First-principles data

## ordered ZnSe₀.₂S₀.₈ (space group I-4m2)
HSE06 results
calculated Eg^dir: 2.96 eV
density: 4.31 g/cm^3
formation energy ΔEcp relative to the most competing phases: 6 meV per atom

## MgNiSi2 (space group P21/m)
r²SCAN results
E_f: -0.30 eV atom⁻¹

## HgSnSe (space group Cmme)
r2SCAN+rVV10 results
cell volume per atom: 26.6 Å3/atom

## La2ZnO4 (space group Pnma)
r²SCAN results
shear modulus G: 39 GPa
Young's modulus: 103 GPa

## In2Zr5N3 (space group R-3m)
phonons alone in r2SCAN, at 300 K results
r2SCAN electron mean free path at 300 K, including any spin-orbit correction: 4.3 nm
r2SCAN electron-phonon resistivity at 300 K, SOC-corrected where applicable: 63.97 μΩ-cm

## MnGe₂ (space group I4/mcm)
r²SCAN results
cell volume per atom: 15.2 Å3/atom

## Mg₂In₇ (space group P-31m)
r²SCAN results
density: 6.33 g/cm^3
formation energy ΔEcp relative to the most competing phases: 33 meV per atom
E_coh per atom: 2.29 eV atom⁻¹
total DOS at the Fermi energy: 0.41 per eV per atom

## selenium(IV) oxide (SeO₂) (space group P4₂/mbc)
r2SCAN+rVV10 results
highest zone-centre vibrational wavenumber excluding the longitudinal-optical (LO) shift: 937 cm⁻¹
frequency of the most intense Raman mode in the 120–400 cm⁻¹ range: 248 cm⁻¹
differential Raman cross-section per unit volume of the most intense peak between 120 and 400 cm⁻¹: 526.8 10⁻⁹ per cm and steradian
fraction of the full spectrum's integrated Raman intensity due to the strongest line from 120 to 400 cm⁻¹: 17 %
total Raman scattering efficiency in the 120–400 cm⁻¹ range (excluding LO modes): 1275.2 10⁻⁹ per cm and steradian

## Y₂HgO₄ (space group Fd-3m)
r2SCANh results
cell volume per atom: 15.7 Å3/atom

## Na₃B₃As₂O₉ (space group P2₁/c)
r2SCANh results
calculated VBM–CBM gap: 5.12 eV

## RuZn5 (space group Immm)
r²SCAN results
incompressibility: 139 GPa

## Ba2SbBr (space group R-3m)
strained cells' stresses (r2SCAN+rVV10) results
longitudinal modulus used as AMSET input: 43 GPa

## CaSi₂O₅ (space group Pbam), temperature: 300, mass of: Si, mass: 72.6
Boltzmann equation in the hybrid HSE06, with Si's mass set to 72.6 results
⟨κl⟩ (300 K, BTE, HSE06, one element assigned a different mass): 13.13 W/(m K)
lattice thermal conductivity along the most conductive direction at 300 K from the Boltzmann transport equation (HSE06, atomic mass of one element changed): 16.74 W/(m K)
smallest eigenvalue of κ_lat (HSE06, phonon BTE, T = 300 K, one element's mass altered): 10.00 W/(m K)
ratio of maximum to minimum directional lattice thermal conductivity at 300 K from the Boltzmann transport equation with HSE06 and a modified atomic mass for one element: 1.67
average κL without isotope scattering at 300 K (HSE06 BTE, one element's mass modified): 13.27 W/(m K)
mean relative phonon linewidth at 300 K (BTE, HSE06, one element's mass changed): 1.13 %

## MgCu₄In (space group F-43m)
r²SCAN results
E_f: -0.12 eV atom⁻¹

## InSbSe (space group Pnma)
HSE06 results
calculated VBM–CBM gap: 1.45 eV

## Ba₅Al₉ (space group R-3m)
r²SCAN results
cell volume per atom: 27.9 Å3/atom

## magnesium zirconate (MgZrO₃) (space group R-3)
DD-RSH-CAM with spin-orbit coupling results
calculated Eg^dir − Eg (DD-RSH-CAM): 0.03 eV

## sulvanite-type Cu3TaS4 (space group P-43m)
r2SCAN with independent particles and HSE06's gap, at long wavelengths results
IPA birefringence Δn(0) in the static limit: 0.000
static refractive index in the independent-particle approximation: 2.41
experimental value: Cu3TaS4 (P-43m): refractive index 2.45 (film, at 477 nm, optical interference fringes)

## ZnBe₂Te₃ (space group Cc)
AMSET without the carriers' screening of phonons (r2SCAN's bands fitted to HSE06's, with spin-orbit coupling) results
p-type carrier mobility at 900 K computed with AMSET: 35 cm2/V·s
AMSET-calculated p-type power factor maximized over carrier concentration at 900 K: 20.3 μW/(cm K²)
AMSET-predicted Seebeck coefficient α at nh = 10¹⁹ cm⁻³ and T = 900 K: 405 μV/K
figure of merit zT at 900 K and optimal hole doping, using an assumed value of κl: 1.01
second-best-axis μp at 900 K computed with AMSET: 34 cm2/V·s
hole POP scattering rate at 900 K (undoped crystal): 95.2 per ps

## tetrapalladium sulfide (Pd₄S) (space group P-42₁c)
revTPSS results
density: 10.51 g/cm^3
total DOS at the Fermi energy: 0.49 per eV per atom
experimental value: density 10.27 g/cm³ (single crystal, 298 K)

## BiInO2 (space group P63/mmc)
r2SCAN+rVV10 results
shear modulus G: 42 GPa
Young's modulus: 113 GPa

## B11 TiAg (space group P4/nmm)
r²SCAN results
incompressibility: 120 GPa

## Ba₇B₄S₁₃ (space group C2/c)
HSE06 results
E_f: -1.65 eV atom⁻¹

## weberite Naples yellow (0 1 1) (space group Ima2)
r²SCAN results
remark: may be polar
γ_surf: 1.01 J/m^2